PET-OMAD-S (machine-learned potential) predicts that cubic AlRe2V in F-43m has a modulus of rigidity (Hill average) of 68.50 GPa, a Hill Young's modulus E_H of 188.7 GPa, a largest normal-mode wavenumber at the simulation cell's Brillouin-zone center of 348.5 cm^-1, an energy relative to the composition-weighted average of AlRe3 and AlV3 in their Fm-3m forms of -82.29 meV atom⁻¹, a Poisson's ratio (Voigt–Reuss–Hill average) of 0.377 and a longitudinal wave velocity of the polycrystalline aggregate of 5.096 km/s.
AM05 predicts that tetragonal As4GaIn4P(100) surface in I-4m2 (slab thickness = 4.2 Å) has an E_vac − E_CBM of 3.63 eV.
r²SCAN predicts that a Cu atom occupying a Ni lattice site (Cu_Ni) (next to 4 Co, 4 Mn and 4 Ni) in tetragonal Co3Mn2Ni3 in P-4m2 (doped with 16.7% copper) has a density of states within about 0.4 eV of the Fermi energy of 0.721 states/eV per atom, a degree of spin polarisation around E_F of -51.28 %, a net spin magnetisation per cell of 28.2 Bohr magnetons and a largest local spin magnetic moment μ_spin of 3.620 Bohr magnetons.
PBE gives the (110) surface of MnAu2Al in Fm-3m (4.5 Å film) a density of states within about 0.2 eV of the Fermi energy of 0.482 states/eV per atom, a degree of spin polarisation around E_F of -4.60 % and a largest local spin magnetic moment μ_spin of 4.200 Bohr magnetons.
rVV10 gives neutral Li at an interstitial site (Li_i) in rhombohedral Bi2GeTe4 in R3m (28-atom cell, chemical potentials of the pure elements) a formation energy E_f of -0.75 eV.
PBE+U+D3(BJ) gives cuprite Cu2O(111) surface (slab thickness = 9.8 Å) a valence band maximum below the vacuum level of 4.72 eV. In experiments on it, the ionisation energy is 5.54 eV (cuprite, simple cubic, (111) face, 300 K, photoemission with 6 eV laser light).
PBE predicts that a Li atom occupying a Zn lattice site (Li_Zn) in orthorhombic ordered Mg0.5Zn0.5F2 in Cmmm (1 out of 4) has a largest local spin magnetic moment μ_spin of 0.105 Bohr magnetons.
PBE+D3(BJ) predicts that a freestanding sheet of tetragonal AsClFe2 in P4mm (layer count 2) has a density of states within about 0.2 eV of the Fermi energy of 0.449 states/eV per atom, a degree of spin polarisation around E_F of 40.10 % and a largest local spin magnetic moment μ_spin of 2.338 Bohr magnetons.
LDA predicts that orthorhombic Cd2O4Sn (remark: doubtful: it includes the strain energy of another functional's geometry) has a formation enthalpy of -1.50 eV/atom.
RPBE predicts that a neutral Pd vacancy (V_Pd) (next to 4 S) in monoclinic PdSSe in P2_1/c (24-atom host supercell) has a density of states within about 0.4 eV of the Fermi energy of 0.278 states/eV per atom.
PBE gives hexagonal close-packed Pb an atomic volume of 31.7 Å³ per atom. In the lab, it shows a volume of 29.31 Å³/atom (diffraction).
HSE06@PBE gives a freestanding sheet of monoclinic Ga5InSe6 in Cm (layer count 2) (remark: doubtful) a valence band maximum below the vacuum level of 5.85 eV.
MACE-MPA-0 (machine-learned potential) gives orthorhombic Bi2MgO6 in Pmn2_1 an atomic volume of 14.0 Å³ per atom.
MACE-MPA-0+D3(BJ) (machine-learned potential) gives a freestanding sheet of ordered Zr0.25Ti0.75Se2 a formation enthalpy of -1.06 eV/atom.
LDA predicts that orthorhombic C3Ta2V(001) surface in Immm (slab thickness = 13.7 Å) has a surface energy σ of 4.05 J/m^2.
PBEsol gives a slab model of the (100) surface of PtZnZr4 (thickness ≈ 11 Å, indexed as {001} in the underlying tetragonal cell, Ti substituted for the outermost Zr) a density of states within about 0.2 eV of the Fermi energy of 1.283 states/eV per atom, a degree of spin polarisation around E_F of 4.89 % and a largest local spin magnetic moment μ_spin of 0.384 Bohr magnetons.